We ran SCAN0 on orthorhombic Sc2Te3 (scandium(III) telluride) (No. 70) ([100]–[001] shear strain: +1.2%) and found that its calculated direct band gap is 1.504 eV.
When LiLuPtGe (F-43m) (on the lattice of LiLuNiGe) is calculated with HSEsol, the calculated direct band gap is 2.091 eV.
When tetragonal Ti3In (No. 139) is calculated with PET-OMAD-S (machine-learned potential), the formation energy per atom is -0.17 eV atom⁻¹.
We ran DFT-LDA on SnBi4S7 (Cm) and found that its me* is 0.27 m_e.
When V2Co4PtGeSi4 (I4mm) (at 10 GPa) is calculated with DFT (r2SCAN), the magnetic moment is 0.26 μ_B/atom.
We ran B3LYP on monoclinic AlIn2GaP3Sb (No. 6) and found that its calculated direct band gap is 1.511 eV.
When cubic LuGaO3 (No. 221) is calculated with DFT (r2SCAN), the volume per atom is 10.8 A^3/atom.
When orthorhombic NaAgF2 (No. 51) is calculated with hybrid DFT (HSE06), the calculated direct band gap is 2.612 eV.
When orthorhombic Zr3Co3Zn2Hg (No. 40) (Pm-ordered, unlike-pair fraction 67%) is calculated with MACE-MPA-0 (machine-learned potential), the VRH shear modulus G is 41.90 GPa, the E_VRH is 113.5 GPa, the highest zone-center phonon frequency of the computed cell is 229.9 1/cm, the relative energy taking the Amm2 atomic ordering with 33% unlike-species pairs as zero is 15.07 meV atom⁻¹, the Poisson's ratio (Voigt–Reuss–Hill average) is 0.354 and the longitudinal sound velocity vl (polycrystalline) is 4.579 km s⁻¹.
When cubic TiNiPtAl (No. 216) is calculated with DFT (PBEsol), the volume per atom is 13.7 A^3/atom.
When orthorhombic Zr3Ti2Si3 (No. 63) ((100)-plane biaxial strain: -0.5%) is calculated with DFT (PBEsol), the volume per atom is 17.4 A^3/atom.
When monoclinic HfZrW2C4 (No. 10) is calculated with DFT (PBEsol), the formation energy per atom is -0.51 eV atom⁻¹.
When rhombohedral BaBi2O4 (No. 166) is calculated with r2SCAN+D4, the calculated electronic band gap is 2.60 eV.
When monoclinic Be2CuScTe4 (No. 5) is calculated with SevenNet-0+D3(BJ) (machine-learned potential) (remark: doubtful: it relaxed to a cell whose proportions differ from the given one's by over 8%), the volume per atom is 25.3 A^3/atom.
We ran TASK on tetragonal InBi (indium bismuthide) (No. 123) (at p = 4 GPa) and found that its mean density of states in a window of roughly ±0.2 eV centred on EF is 0.478 states/eV per atom.
When Hf2TlC MAX phase is calculated with DFT (r2SCAN), the mean density of states in a window of roughly ±0.2 eV centred on EF is 0.230 states/eV per atom.
When tetragonal BaYSe2H (No. 123) is calculated with DFT (r2SCAN), the formation energy per atom is -1.83 eV atom⁻¹.
We ran DFT (r2SCAN) on orthorhombic Ta3VCo2 (No. 42) (+1.5% [001] uniaxial strain, lateral dimensions fixed) and found that its mean density of states in a window of roughly ±0.2 eV centred on EF is 0.916 states/eV per atom, its energy difference ΔE with respect to the unstrained lattice is 3.479 meV atom⁻¹ and its σ_uniaxial (tensile > 0) is 4.922 GPa.
We ran GW (G0W0@r2SCAN) on monoclinic C3H6MoN2O6 (No. 11) and found that its calculated direct band gap is 5.506 eV.
When KPF6 (R-3) is calculated with hybrid DFT (HSE06), the volume per atom is 14.0 A^3/atom. Experimentally, KPF6 (Pa-3) has a volume of 14.32 Å³/atom (diffraction).
When monoclinic Ge3Si2C (No. 8) ((001)-plane biaxial strain: -2%) is calculated with GFN1-xTB (tight binding), the volume per atom is 18.4 A^3/atom.
When chalcopyrite magnesium germanium arsenide is calculated with hybrid DFT (HSE06), the calculated electronic band gap is 1.54 eV.
We ran DFT (r2SCAN) on orthorhombic Y4Pt3Ga (No. 25) ((001)-plane biaxial strain: -1%) and found that its mean density of states in a window of roughly ±0.2 eV centred on EF is 0.691 states/eV per atom, its energy difference ΔE with respect to the unstrained lattice is 1.775 meV atom⁻¹ and its mean in-plane normal stress in the tension-positive convention is -1.254 GPa.
When Ni2BiSbO8 (Imm2) is calculated with hybrid DFT (HSE06) (remark: doubtful), the calculated electronic band gap is 1.91 eV.